First-principles data

Q: What does B3LYP give for Cd4As2Br3 (space group Pa-3)?
A: The a is 13.121 Å.
Measurements on it find a = 12.625 Å (150 K, diffraction).

Task: estimate the r²SCAN result for T′-Nd2CuO4 (space group I4/mmm).
Answer: a 3.947 Å and lattice parameter c 12.258 Å
Experiment gives it a = 3.94 Å.

Task: estimate the r2SCAN0 result for orthorhombic ZnSiN2.
Answer: a 5.214 Å, cell parameter along the b axis 6.237 Å and lattice parameter c 4.994 Å
As measured, ZnSiN2 (Pna21) has a = 5.246, b = 6.28, c = 5.022 Å (powder XRD, on the paper's own axes).

Q: What does DFT-LDA give for melilite-type Sr2CdGe2OS6?
A: The a is 9.476 Å and the lattice parameter c is 6.061 Å.
Experiment gives it a = 9.592 Å (tetragonal).

Task: estimate the revPBE+D3 result for NaLuS2 (space group R-3m).
Answer: a 3.841 Å and lattice parameter c 19.468 Å
In the lab, it shows a = 3.887, c = 19.706 Å (293 K, diffraction).

Task: estimate the r²SCAN result for Cu3SbSe3 (space group Pnma).
Answer: a 8.010 Å, cell parameter along the b axis 10.606 Å and lattice parameter c 6.832 Å
Experimentally, it has a = 7.987, b = 10.614, c = 6.837 Å (diffraction, on the paper's own axes).

Q: What does rVV10 give for CoB (space group Pnma)?
A: The a is 5.202 Å, the cell parameter along the b axis is 3.064 Å and the lattice parameter c is 3.931 Å.
Measurements on it find a = 5.243, b = 3.037, c = 3.948 Å (diffraction, on the paper's own axes).

Q: What does rev-vdW-DF2 give for Ba3Ho2P4S16 (space group Pbcn)?
A: The a is 19.030 Å, the cell parameter along the b axis is 10.220 Å and the lattice parameter c is 12.572 Å.
As measured, it has a = 19.088, b = 10.248, c = 12.565 Å (293 K, diffraction, on the paper's own axes).

Task: estimate the r²SCAN result for Na2WO4 (space group Fd-3m).
Answer: a 9.114 Å
Experiment gives it a = 9.13 Å (spinel, 298 K).

Task: estimate the vdW-DF3-opt2 result for Ti2AlC MAX phase (space group P63/mmc).
Answer: a 3.052 Å and lattice parameter c 13.645 Å
In experiments on it, a = 3.04, c = 13.6 Å (powder, XRD).

Q: What does PBE0 give for Sr4V2O4(Se2O5)(SeO3)4 (space group Fdd2)?
A: The a is 12.126 Å, the cell parameter along the b axis is 25.853 Å and the lattice parameter c is 13.074 Å.
As measured, it has a = 12.158, b = 25.161 Å (single crystal, 296 K, single-crystal X-ray diffraction, on the paper's own axes).

Q: What does vdW-DF3-opt2 give for perovskite SmScO3?
A: The a is 5.774 Å, the cell parameter along the b axis is 7.947 Å and the lattice parameter c is 5.507 Å.
When it is measured, a = 5.762, b = 7.967, c = 5.534 Å (diffraction, on the paper's own axes).